Calculated properties

Sr4In2N in I41/amd
functional: r²SCAN
free-carrier plasma energy without interband screening: 2.09 eV
lowest of the three principal unscreened plasma energies: 1.15 eV
lowest-energy plasmon: 6.95 eV
solar absorptance of an opaque sample: 54 %
T$_{vis}$ of a 10 nm film: 31 %
spectral width of the hyperbolic regime: 0.10 eV

2H-AlCuO$_2$
functional: r²SCAN
hole effective mass in the ab plane: 2.7 m_e
hole effective mass along c: 7.0 m_e
measured: AlCuO2 (delafossite 3R, R-3m): hole mass = 0.9 m_e (single crystal, in the basal plane, 300 K, ARPES)

Al$_5$CuS$_8$ thiospinel
functional: r²SCAN
modulus of rigidity: 50.6 GPa
E: 130 GPa
negative ratio of transverse to axial strain: 0.28
crystallographic density D$_x$: 3.06 g cm⁻³
bulk modulus: 97.7 GPa
elastic anisotropy index Aᵁ: 0.99
measured: Cu0.5Al2.5S4 (alloy, spinel, Fd-3m): density = 3.06 g/cm³ (X-ray density)

Cu$_2$P in Fm$\bar{3}$m, cubic
functional: r²SCAN
wavelength of the dip in reflectivity: 530 nm
reflectance at the dip: 2 %

Hf4MnPd15 in P4/mmm
functional: r²SCAN
hafnium 5d density of states at the Fermi energy per eV per hafnium atom: 0.19
manganese 3d density of states at the Fermi energy per eV per manganese atom: 0.15
palladium 4d density of states at the Fermi energy per eV per palladium atom: 0.064

Chevrel-phase Mo$_6$TlSe$_8$
functional: r²SCAN
ρλ along the worst axis: 51.5 ×10⁻¹⁶ Ω m²

BiSnIn$_4$ in Pmmn, orthorhombic
functional: r²SCAN
real part of the relative permittivity at 633 nm: -35
ε$_2$ at 633 nm: 23

AlBa$_3$Se$_4$Cl in Pnma, orthorhombic
functional: r2SCAN+SOC
spin splitting ΔE$_{VB}$: 0.00 meV
linear-in-k valence-band spin-splitting parameter: 0.00 eV Å
energy separation of the spin-split conduction bands: 0.00 meV
conduction-band spin-splitting constant α: 0.00 eV Å

Nb$_3$LiO$_8$ in Cmcm, orthorhombic
functional: r²SCAN
E above hull: 36 meV per atom
energy of cohesion: 6.46 eV per atom
crystallographic density D$_x$: 3.96 g cm⁻³

Fe2ZnC in R3m
functional: r2SCAN+SOC
magnetic anisotropy energy density: -0.56 MJ/m³
magnetocrystalline anisotropy energy: -0.074 meV per magnetic atom
spin-only saturation magnetization μ₀M_s: 0.87 T

GaIrCaSr in R3m, rhombohedral
functional: r2SCAN+rVV10
imaginary part of the interband dielectric function at 0.5 eV: 99
imaginary part of the interband dielectric function at 0.75 eV: 40
imaginary part of the interband dielectric function at 1 eV: 15
imaginary part of the interband dielectric function at 1.25 eV: 8.0
imaginary part of the interband dielectric function at 1.5 eV: 5.7
imaginary part of the interband dielectric function at 2 eV: 11

AlZn$_2$Ir$_5$B$_2$ in P4/mbm, tetragonal
functional: r²SCAN
modulus of rigidity: 111 GPa
E: 292 GPa
negative ratio of transverse to axial strain: 0.31
crystallographic density D$_x$: 15 g cm⁻³
bulk modulus: 254 GPa
elastic anisotropy index Aᵁ: 0.21